Computed values

## CoB (Pm-3m)
DFT-r2SCAN results
average volume per atom: 7.4 Å^3/atom
experiment: CoB (Pnma): volume = 7.86 Å³/atom (diffraction)

## rock-salt columbium carbide, (001) biaxial strain, ε = +1.6%
revPBE results
average volume per atom: 11.6 Å^3/atom
experiment: unstrained NbC (Fm-3m): volume = 11.16 Å³/atom (diffraction)

## NiAs-type PtSn (P63/mmc), -1.2% biaxial strain in the (0001) plane
optB88-vdW results
average volume per atom: 20.6 Å^3/atom
experiment: unstrained PtSn (P63/mmc): volume = 19.91 Å³/atom (diffraction)

## L10 NiCu (P4/mmm)
vdW-DF-cx results
average volume per atom: 10.9 Å^3/atom

## c-boron monophosphide, (001) biaxial strain, ε = +2.4%
GFN1-xTB (tight binding) results
average volume per atom: 12.4 Å^3/atom
experiment: unstrained BP (F-43m): volume = 11.77 Å³/atom (diffraction)

## stishovite (silicon(IV) oxide) (P4_2/mnm), at 8 GPa
PET-OMat-S+D3(BJ) (machine-learned potential) results
average volume per atom: 7.7 Å^3/atom
experiment: SiO2 (P42/mnm) at ambient pressure: volume = 7.77 Å³/atom (diffraction)

## rock-salt RbI (Fm-3m)
r²SCAN+D4 results
average volume per atom: 49.9 Å^3/atom
experiment: volume = 49.47 Å³/atom (diffraction)

## B6 Mo2 Ti1 (R-3m)
DFT-PBE results
average volume per atom: 8.7 Å^3/atom

## Pb2MgWO6 (Fm-3m)
DFT-PBEsol results
average volume per atom: 12.6 Å^3/atom
experiment: Pb2MgWO6 (Pnma): volume = 12.90 Å³/atom (diffraction)

## zinc-blende ZnO, -1% uniaxial strain parallel to [001]
PET-MAD-S 1.6+D3(BJ) (machine-learned potential) results
average volume per atom: 11.7 Å^3/atom
experiment: unstrained ZnO (P63mc): volume = 11.80 Å³/atom (diffraction)

## elpasolite dipotassium sodium aluminum hexafluoride
DFT-PBEsol results
average volume per atom: 13.4 Å^3/atom
experiment: volume = 13.36 Å³/atom (diffraction)

## B1 tantalum(IV) carbide, (001) biaxial strain, ε = +0.8%
DFT-r2SCAN results
average volume per atom: 11.2 Å^3/atom
experiment: unstrained TaC (Fm-3m): volume = 11.04 Å³/atom (diffraction)